First-principles data

[DFT (LDA)] LiAgPb2Te2F2 (P-4m2, #115): energy of formation = -1.20 eV/atom
[DFT-PBEsol] Sc3Ga2Al2N7 (R3m, #160), under uniaxial strain of -1.2% in the [11-20] direction: calculated band gap = 0.63 eV
[r²SCAN+rVV10] SnPS3 (R-3, #148): energy of formation = -0.43 eV/atom
[DFT-HSE06] ordered Mg0.25Cd0.25Hg0.5Se (P3m1, #156), ordering with P3m1 symmetry, 20% of pairs unlike: lattice constant a = 4.333 Å, lattice constant c = 14.09 Å, density = 6.190 g/cm³, mean distance to the nearest neighbour = 2.637 Å
[r²SCAN+D3(BJ)] C34H26 (P-1, #2), at a pressure of 1.5 GPa: volume = 8.5 Å³/atom; vs experiment: C34H26 (P-1) at ambient pressure: volume = 10.47 Å³/atom (293 K, diffraction)
[DFT-r2SCAN] ZnCdSn4O6 (Pm): shortest distance from Zn to its first shell of neighbours = 1.918 Å, longest distance from Zn to its first shell of neighbours = 2.086 Å
[DFT-PBEsol] PbGa2Te4 (Cccm, #66): calculated band gap = 0.54 eV
[DFT-PBEsol] Lu2Ni8ZnAu (P-4m2, #115), with the lattice vectors of Sc2Ni8ZnAu: density of states within about 0.4 eV of the Fermi level = 0.878 states/eV per atom
[PBEsol+SOC] LaCoH6 (R-3m, #166): mean electron mass = 0.71 m_e
[DFT-PBEsol] Fe2Co3Ga (P-3m1), +3% biaxial strain in the (0001) plane: density of states within about 0.4 eV of the Fermi level = 0.619 states/eV per atom, spin polarisation near the Fermi level = -37.94 %, largest spin moment on one atom = 2.812 μB, mean in-plane stress, positive in tension = 12.11 GPa
[SCAN] 6H-zinc monosulfide (P63mc, #186): hole mass (harmonic mean over directions) = 0.431 m_e; vs experiment: ZnS (wurtzite, P63mc): hole mass = 0.6 m_e
[DFT (LDA)] VCuCd2 (P4/mmm, #123), with the lattice vectors of VCuGa2: calculated band gap = 0.00 eV